With LDA, we obtain for MoCSi (space group No. 107) ((001) biaxial strain, ε = +1%) a density of states within about 0.2 eV of the Fermi level of 0.717 states/eV per atom and a mean Fermi velocity of 4.388 10⁵ m/s.
With AM05, we obtain for Zn5La (space group No. 191) a density of states within about 0.2 eV of the Fermi level of 0.378 states/eV per atom.
With GGA-PBEsol, we obtain for Sc7Mg (space group No. 187) a density of states within about 0.2 eV of the Fermi level of 1.888 states/eV per atom.
Calculations on γ-CuTi (space group No. 129) ((110) biaxial strain, ε = +1.5%) with GGA-PBEsol yield a density of states within about 0.2 eV of the Fermi level of 0.606 states/eV per atom, a mean Fermi velocity of 3.827 10⁵ m/s, an energy relative to the unstrained cell of 4.815 meV/atom and a mean in-plane stress, positive in tension of 3.857 GPa.
Calculations on a two-dimensional crystal of SnZrSe4 (lattice parameters set to TiSnSe4 values) with GGA-PBEsol yield a density of states within about 0.2 eV of the Fermi level of 0.186 states/eV per atom.
Calculations on SnTi3 (space group No. 221) (ε = +1.5% along [001], all other strain components zero) with GGA-PBEsol yield a density of states within about 0.2 eV of the Fermi level of 1.380 states/eV per atom, a mean Fermi velocity of 1.902 10⁵ m/s, an energy relative to the unstrained cell of 0.819 meV/atom and a uniaxial stress, positive in tension of 1.969 GPa.
Calculations on β-Nb2N ((0001) biaxial strain, ε = +1.2%) with vdW-DF-cx yield a density of states within about 0.2 eV of the Fermi level of 0.399 states/eV per atom.
With PW91, we obtain for MoTaAs3 (space group C2/m) (-0.5% uniaxial strain along [100]) a density of states within about 0.2 eV of the Fermi level of 0.420 states/eV per atom.
With GGA-PBEsol, we obtain for AlTiN2 (space group No. 122) (lattice parameters set to InAlN2 values) a density of states within about 0.2 eV of the Fermi level of 0.710 states/eV per atom.
With GFN1-xTB (tight binding), we obtain for PtTiSe4 (space group No. 164) ((0001) biaxial strain, ε = -2%) (remark: doubtful: it relaxed to a cell whose proportions differ from the given one's by over 8%) a density of states within about 0.2 eV of the Fermi level of 0.813 states/eV per atom, an energy relative to the unstrained cell of 4.916 meV/atom and a mean in-plane stress, positive in tension of -2.181 GPa.
With r2SCAN+rVV10, we obtain for PtMoS4 (space group No. 12) a density of states within about 0.2 eV of the Fermi level of 0.499 states/eV per atom.
Calculations on Pt3Fe3Mn2 (space group No. 25) (lattice parameters set to Mn2Fe3Co3 values) with GGA-PBEsol yield a density of states within about 0.2 eV of the Fermi level of 1.015 states/eV per atom, a spin polarisation near the Fermi level of -2.15 % and a largest spin moment on one atom of 1.284 μB.
Calculations on NiMn2Fe (space group No. 123) with r²SCAN yield a density of states within about 0.2 eV of the Fermi level of 1.260 states/eV per atom and a mean Fermi velocity of 2.828 10⁵ m/s.
Calculations on BiAl2Ni4Sb (space group No. 6) (uniaxial [001] strain of +0.5%) with LDA yield a density of states within about 0.2 eV of the Fermi level of 0.406 states/eV per atom, an energy relative to the unstrained cell of 0.138 meV/atom and a uniaxial stress, positive in tension of 0.553 GPa.
With GGA-PBEsol, we obtain for ZnCoAsBr (space group No. 160) ((0001) biaxial strain, ε = -2.4%) a density of states within about 0.2 eV of the Fermi level of 0.321 states/eV per atom, a mean Fermi velocity of 3.415 10⁵ m/s, an energy relative to the unstrained cell of 7.090 meV/atom and a mean in-plane stress, positive in tension of -2.471 GPa.
Calculations on CdTi (space group No. 129) with GGA-PBEsol yield a density of states within about 0.2 eV of the Fermi level of 0.615 states/eV per atom, a Drude plasma energy (mean over directions) of 4.317 eV, a Drude plasma energy (in the basal plane) of 4.518 eV, a Drude plasma energy (along c) of 3.882 eV, a resistivity times mean free path, ρλ (mean over directions) of 14.41 10⁻¹⁶ Ω m² and a resistivity times mean free path, ρλ (in the basal plane) of 12.70 10⁻¹⁶ Ω m².
Calculations on VBiO3 (space group No. 160) with GGA-PBEsol yield a density of states within about 0.2 eV of the Fermi level of 0.610 states/eV per atom, a spin polarisation near the Fermi level of 96.79 % and a largest spin moment on one atom of 1.760 μB.
With LDA, we obtain for rutile NbO2 a density of states within about 0.2 eV of the Fermi level of 0.496 states/eV per atom.
With r²SCAN, we obtain for SiC (space group No. 25) (+2.4% equibiaxial strain in (010), other strain components zero) a density of states within about 0.2 eV of the Fermi level of 0.139 states/eV per atom and a mean in-plane stress, positive in tension of 8.992 GPa.
Calculations on Zr2N (space group No. 136) (uniaxial [001] strain of +3.6%) with AM05 yield a density of states within about 0.2 eV of the Fermi level of 0.533 states/eV per atom.
With GGA-PBEsol, we obtain for MoZrN2 (space group No. 166) (lattice parameters set to ZrTiN2 values) a density of states within about 0.2 eV of the Fermi level of 0.496 states/eV per atom and a mean Fermi velocity of 5.324 10⁵ m/s.
With LDA, we obtain for L12 NbCo3 (space group Pm-3m) a density of states within about 0.2 eV of the Fermi level of 1.003 states/eV per atom and a mean Fermi velocity of 2.675 10⁵ m/s.
Experiment gives unstrained Co0.75Mn0.25 (alloy, Fm-3m) an ordered moment of 0.6 μB (for Co, average moment). Calculations on Co3Mn (space group No. 123) ((001) biaxial strain, ε = +2%) with GGA-PBE yield a density of states within about 0.2 eV of the Fermi level of 1.070 states/eV per atom, a mean Fermi velocity of 2.007 10⁵ m/s, a spin polarisation near the Fermi level of -62.09 %, a largest spin moment on one atom of 3.157 μB, an energy relative to the unstrained cell of 5.137 meV/atom and a mean in-plane stress, positive in tension of 3.590 GPa.
With GGA-PBEsol, we obtain for Nb3TaSe6 (space group No. 6) a density of states within about 0.2 eV of the Fermi level of 0.422 states/eV per atom.